DFT results

We ran r²SCAN on Fe5PdPt6 (Cmmm) and found that its on-site magnetic moment m_Pd is 0.32 Bohr magnetons. We ran r2SCAN+rVV10 shifted to the HSE06 gap on RaSrBiI (R3m) and found that its long-wavelength limit of the optical refractive index n∞ is 2.60, its high-frequency relative permittivity is 6.78, its refractive index at 589 nm is 3.00, its Δn(λ → ∞) is 0.048, its birefringence value (Δn) at λ = 589 nm is 0.042 and its E_onset (direct absorption, α = 1/μm) is 1.53 eV. When Li5Nb6O18 (P1) is calculated with r²SCAN, the effective density of states at the valence band edge at 300 K is 9.5e+20 per cm³, the energy offset ΔE to the next same-spin valence band is 0.04 eV and the splitting between the highest spin-up and highest spin-down valence states is 0.01 eV. We ran GW (G₀W₀@r2SCAN) on pyrochlore Lu2Ge2O7 (Fd-3m) and found that its calculated band gap is 5.9 eV. We ran r2SCAN+rVV10 on HgNO2 (P2_1/c) and found that its density of states effective mass for electrons is 2.3 m_0, its 300 K effective density of conduction-band states NC is 8.7e+19 per cm³, its energy separation to the next conduction band is 0.12 eV, its hole effective mass mh* is 1.2 m_0, its hole density-of-states effective mass is 1.8 m_0 and its effective density of states at the valence band edge at 300 K is 6.1e+19 per cm³. We ran r2SCAN+U on CoV(PO4)2 (P2_1/m) and found that its bulk elastic modulus is 62 GPa. When CuSc2NpO8 (C2/m) is calculated with r²SCAN (remark: Its Cu is formally divalent, but has no moment here. Opposed spins weren't tried, and may lie lower and have a far wider gap, so this state and its values may be false), the distance between the nearest copper and oxygen atoms is 1.83 Å, the distance between the nearest neptunium and oxygen atoms is 1.85 Å and the distance between the nearest scandium and oxygen atoms is 2.05 Å. When RbPd2F5 (Imma) is calculated with r²SCAN, the pressure coefficient of the band gap dE_g/dP is -15.4 meV/GPa, the calculated V(dE_g/dV) is 0.58 eV, the calculated direct band gap deformation potential ∂Eg,dir/∂ln V is 1.07 eV, the slope of ln(magnetic moment) vs. ln(volume) is 0.00 and the bulk modulus B is 37.4 GPa. We ran r²SCAN on ordered Mg3In0.75Al0.25 (P4/mmm) and found that its resistivity × MFP, worst axis is 11.0 ×10⁻¹⁶ Ω m². When Li3Mg4Cu (P4/mmm) is calculated with r²SCAN, the optical reflectivity R at 450 nm is 72 %, the optical reflectivity R at 550 nm is 74 %, the optical reflectivity R at 633 nm is 76 % and the optical reflectivity R at 650 nm is 74 %. When Ba2Ga2O5 (Imma) is calculated with HSE, the calculated band gap is 2.8 eV. When NbMn4Ir (F-43m) is calculated with r²SCAN, the density of states at the Fermi energy including spin-orbit interaction is 0.59 per eV per atom and the binding energy per atom relative to free atoms (SOC included) is 4.37 eV per atom. We ran r²SCAN on BaPtO3 (P6_3cm) and found that its calculated smallest valence-to-conduction band separation at the same k-point is 2.39 eV and its calculated band gap including spin-orbit coupling is 2.19 eV. We ran r²SCAN on Pb2TeO5 (C2/c) and found that its elastic stiffness C11 is 102 GPa, its elastic stiffness C12 is 55.3 GPa, its elastic stiffness C13 is 64.7 GPa, its elastic stiffness C22 is 118 GPa, its elastic stiffness C23 is 47.4 GPa and its elastic stiffness C33 is 190 GPa. We ran r2SCAN+rVV10 on PmGdO2I2 (P4mm) and found that its E_f is -3.0 eV per atom. When NbMoTe4 (C2/m) is calculated with r2SCAN+rVV10, the Nb 4d orbital occupancy per atom is 4.3, the occupied Nb 4d band center relative to the Fermi level is -2.70 eV, the Mo 4d orbital occupancy per atom is 5.3, the occupied Mo 4d band center relative to the Fermi level is -2.56 eV, the Te 5s orbital occupancy per atom is 1.8 and the occupied Te 5s band center relative to the Fermi level is -11.50 eV. We ran r²SCAN on ordered Ba0.05Sr0.95 (P4/mmm) and found that its magnetic polarization J is 0.038 T and its DOS spin polarization at EF is -3 %. When C32H24Cl2Cu2N4O6 (P-1) is calculated with HSE, the calculated band gap is 3.6 eV. We ran r2SCAN+U on Cs3Co2F9 (C2/c) and found that its effective density of states at the valence band edge at 300 K is 1.6e+21 per cm³, its energy offset ΔE to the next same-spin valence band is 0.00 eV and its splitting between the highest spin-up and highest spin-down valence states is 0.33 eV. We ran r²SCAN on Sc3MgCu2 (P4/mmm) and found that its calculated band gap is 0.0 eV. When ordered K1.5Na0.5CeS3 (C2/m) is calculated with r2SCAN+rVV10, the distance between the nearest cerium and sulfur atoms is 2.74 Å, the distance between the nearest sodium and sulfur atoms is 2.92 Å and the distance between the nearest potassium and sulfur atoms is 3.08 Å. When BaPdIO6 (C2) is calculated with r²SCAN, the electron effective mass at 3° from the normal to the bc plane is 1.9 m_0, the electron effective mass along b is 3.3 m_0 and the electron effective mass at 3° from the c axis is 20 m_0. We ran r²SCAN on Cu5Ga (C2/m) and found that its average volume of copper atoms by Bader partitioning is 11.8 Å^3 and its average volume of gallium atoms by Bader partitioning is 12.6 Å^3. We ran GW (G₀W₀@r2SCAN) on SmMg2H7 (P4_12_12) (remark: 4f levels left out) and found that its calculated smallest valence-to-conduction band separation at the same k-point is 4.39 eV, its QP renormalization factor Z_VBM is 0.78 and its spectral weight of the quasiparticle peak at the CBM is 0.81. We ran r2SCAN+U on LiCuPu2O8 (Cmmm) and found that its E_f is -2.1 eV per atom. We ran r2SCAN+rVV10 on Rb3Pa2UAs6 (C2/m) and found that its magnitude of ms(U) with SOC is 1.40 Bohr magnetons and its net spin magnetisation including spin-orbit coupling is 0.94 μB per formula unit. When CrSe2 (P-3m1) is calculated with HSE, the calculated band gap is 0.0 eV. Experimentally, CrSe2 (1H (trigonal prismatic) monolayer, P63/mmc) has a band gap of 0.75 eV (monolayer, film, nanostructure, scanning tunneling spectroscopy). We ran r²SCAN on Ti2CuGa (P4/mmm) and found that its L* is 75, its CIE 1976 a* coordinate is 1, its b* value is -2 and its CIE 1976 a,b chroma is 2. When LaFeCoB2 (I-4m2) is calculated with r²SCAN, the electric field gradient Vzz at La is -26.2 ×10²¹ V/m², the quadrupole asymmetry parameter for lanthanum is 0.00, the La quadrupolar coupling constant CQ (absolute value) is 131 MHz, the highest NQR transition frequency for La is 28.0 MHz, the electric field gradient Vzz at Fe is 5.63 ×10²¹ V/m² and the quadrupole asymmetry parameter for iron is 0.00. When MnFeNi6 (P4/mmm) is calculated with r²SCAN, the L* is 84, the CIE 1976 a* coordinate is 1, the b* value is -1 and the CIE 1976 a,b chroma is 2. When Ba3GeI2 (Fddd) is calculated with r2SCAN+rVV10, the effective mass of electrons is 0.43 m_0. When La4Bi2PSe (P2/m) is calculated with r2SCAN+rVV10, the density of states at the Fermi energy including spin-orbit interaction is 0.33 per eV per atom.